Simulation summary

Calculations on Na2 Te2 Zn1 in P2_1/c with SevenNet-l3i5 (machine-learned potential) (remark: without LO-TO splitting) yield a highest zone-center phonon of 182 cm-1. With PBE, we obtain for CuNbO3 in R3c (remark: without LO-TO splitting) a highest zone-center phonon of 774 cm-1. Experiment gives LaTaO4 (P21/c) a highest zone-centre phonon of 832 cm⁻¹ (polycrystal, 97.5% dense, infrared reflectivity fit). With r²SCAN, we obtain for LaTaO4 in P2/c (remark: without LO-TO splitting) a highest zone-center phonon of 793 cm-1. With PBE+D3(BJ), we obtain for In4 S3 Se1 in P3m1 (remark: without LO-TO splitting) a highest zone-center phonon of 281 cm-1. With PET-OMat-S (machine-learned potential), we obtain for dhcp Al in P63/mmc (remark: without LO-TO splitting) a highest zone-center phonon of 302 cm-1. With PBE, we obtain for Ge1 O4 Sn1 in Cmmm (+2% biaxial strain in the (001) plane) (remark: without LO-TO splitting) a highest zone-center phonon of 711 cm-1. Calculations on Ca1 H4 Rb2 in I4/mmm with r²SCAN (remark: without LO-TO splitting) yield a highest zone-center phonon of 1172 cm-1. Calculations on 1T-TiSe2 with PBE+D3(BJ) (remark: without LO-TO splitting) yield a highest zone-center phonon of 311 cm-1. With PET-MAD-S 1.6+D3(BJ) (machine-learned potential), we obtain for perovskite CsCdF3 (+1% uniaxial strain along [110]) (remark: without LO-TO splitting) a highest zone-center phonon of 394 cm-1. Experimentally, LiCl (Fm-3m) has a highest zone-centre phonon of 201 cm⁻¹ (film, far-infrared transmission). Calculations on rock-salt LiCl in Fm-3m (+2% biaxial strain in the (001) plane) with PBEsol (remark: without LO-TO splitting) yield a highest zone-center phonon of 240 cm-1. Calculations on AlCu in P4/mmm (-2% biaxial strain in the (110) plane) with PBEsol (remark: without LO-TO splitting) yield a highest zone-center phonon of 296 cm-1. Calculations on Al1 As1 Ga2 P2 in P3m1 with PET-MAD-S 1.6 (machine-learned potential) (remark: without LO-TO splitting) yield a highest zone-center phonon of 419 cm-1. Experiment gives InAs (P63mc) a highest zone-centre phonon of 217.2 cm⁻¹ (nanostructure, 78 K, Raman scattering). Calculations on wurtzite InAs (+2% uniaxial strain along [1-100]) with PBEsol+D3(BJ) (remark: without LO-TO splitting) yield a highest zone-center phonon of 219 cm-1. Experimentally, unstrained As1 Ga1 (F-43m) has a highest zone-centre phonon of 268.2 cm⁻¹ (far-infrared ellipsometry). Calculations on As1 Ga1 (-3% biaxial strain in the (001) plane) with bond-order (force field) (remark: without LO-TO splitting) yield a highest zone-center phonon of 318 cm-1. With PET-OMat-S (machine-learned potential), we obtain for PtNiGeSi in Pm (remark: without LO-TO splitting) a highest zone-center phonon of 380 cm-1. With PET-MAD-S 1.6 (machine-learned potential), we obtain for WC-type NbN in P-6m2 (+1% uniaxial strain along [1-100]) (remark: without LO-TO splitting) a highest zone-center phonon of 514 cm-1. Calculations on Ag7 Au1 In1 Sb1 in Pm with MACE-MPA-0 (machine-learned potential) (remark: without LO-TO splitting) yield a highest zone-center phonon of 147 cm-1. Calculations on Co1 Fe2 Ni1 in P4/mmm with EAM (force field) (remark: without LO-TO splitting) yield a highest zone-center phonon of 297 cm-1. Calculations on ilmenite-type ZnSnO3 in R-3 with PET-MAD-S 1.6 (machine-learned potential) (remark: without LO-TO splitting) yield a highest zone-center phonon of 632 cm-1. In experiments on AlN (F-43m), the highest zone-centre phonon is 646 cm⁻¹ (film, infrared spectroscopic ellipsometry). With PBE, we obtain for wurtzite AlN in P63mc (+1% uniaxial strain along [11-20]) (remark: without LO-TO splitting) a highest zone-center phonon of 705 cm-1. With PET-OMat-S (machine-learned potential), we obtain for Mg1 Pb2 S2 Se1 in Imm2 (remark: without LO-TO splitting) a highest zone-center phonon of 234 cm-1. Calculations on Al5P4Bi in I-4 with GFN1-xTB (tight binding) (remark: without LO-TO splitting) yield a highest zone-center phonon of 340 cm-1. With PBEsol, we obtain for Al1 Ga1 In2 P4 in Cm (remark: without LO-TO splitting) a highest zone-center phonon of 425 cm-1. Calculations on Mg1 N2 Sn1 in R3m with PBEsol (remark: without LO-TO splitting) yield a highest zone-center phonon of 663 cm-1. With PBEsol, we obtain for B20 CoGe in P213 (at 2 GPa) (remark: without LO-TO splitting) a highest zone-center phonon of 303 cm-1. With r²SCAN, we obtain for As3 Ga4 P1 in Amm2 (+1.5% biaxial strain in the (001) plane) (remark: without LO-TO splitting) a highest zone-center phonon of 337 cm-1. When Si0.75Ge0.25 (diamond-type random alloy, Fd-3m) is measured, the highest zone-centre phonon is 502 cm⁻¹ (film, 300 K, Raman scattering). With Tersoff (force field), we obtain for Ge1 Si3 in R3m (at 1.5 GPa) (remark: without LO-TO splitting) a highest zone-center phonon of 529 cm-1. With PET-OMat-S (machine-learned potential), we obtain for S1 Te1 Zn2 in P3m1 (remark: without LO-TO splitting) a highest zone-center phonon of 274 cm-1. With SevenNet-0 (machine-learned potential), we obtain for Mo1 Nb1 P3 Ta1 in R3 (remark: without LO-TO splitting) a highest zone-center phonon of 299 cm-1. With PBE, we obtain for Ag1 Al1 Ca1 Li1 in F-43m (at 2.5 GPa) (remark: without LO-TO splitting) a highest zone-center phonon of 330 cm-1. Calculations on Al2 C2 Hf1 Ti3 in P3m1 with MACE-MPA-0 (machine-learned potential) (remark: without LO-TO splitting) yield a highest zone-center phonon of 530 cm-1. When LiNbO3 (R-3) is measured, the highest zone-centre phonon is 738 cm⁻¹ (powder, Raman scattering). Calculations on ilmenite-type LiNbO3 in R-3 with SevenNet-0+D3(BJ) (machine-learned potential) (remark: without LO-TO splitting) yield a highest zone-center phonon of 765 cm-1.